DFT results

Formula & Symmetry & Functional & Result & lab value \\
\hline
zinc-blende CuCl & F$\bar{4}$3m & revTPSS & volume 19.4 Å³/atom & volume = 19.90 Å³/atom (diffraction) \\
NbRh3 & Pm-3m & rev-vdW-DF2 & ΔH$_{f}$ -0.54 eV/atom & - \\
spinel LiTi2O4 & Fd-3m & optB86b-vdW & local spin moment on Ti 0.00 μ_B & - \\
Mo2S3 & P21/m & OFR2 & local spin moment on Mo 0.00 μ_B & - \\